Computed values

HfO₈Si₃ [C2/m] was studied in PBE, where its volume per atom equals 9.1 A^3/atom.
Zn3InScO6 [R3m] (+3% uniaxial strain along [11-20]) was studied in r2SCAN, where its volume per atom equals 12.6 A^3/atom.
Within PBEsol, InN₃Sc₂ [Immm] (-2.4% biaxial strain parallel to (001)) is found to have a volume per atom of 11.3 A^3/atom.
orthorhombic K₃S₄Sb (+1% biaxial strain parallel to (001)) was studied in MACE-MPA-0 (machine-learned potential), where its volume per atom equals 31.8 A^3/atom. As measured, unstrained K3S4Sb (Cmc21) has a volume of 29.12 Å³/atom (diffraction).
AlN₄Sc₃ [C2/m] was studied in PET-OMat-S (machine-learned potential), where its volume per atom equals 10.8 A^3/atom.
clinoenstatite (MgSiO3) [P21/c] was studied in MACE-MPA-0 (machine-learned potential), where its volume per atom equals 10.8 A^3/atom. Measurements on it find a volume of 10.46 Å³/atom (diffraction).
BaSi₄Sr [P2/m] was studied in WC, where its volume per atom equals 24.0 A^3/atom.
AlB₃N₂Sb₂ [Cm] was studied in PBEsol, where its volume per atom equals 12.9 A^3/atom.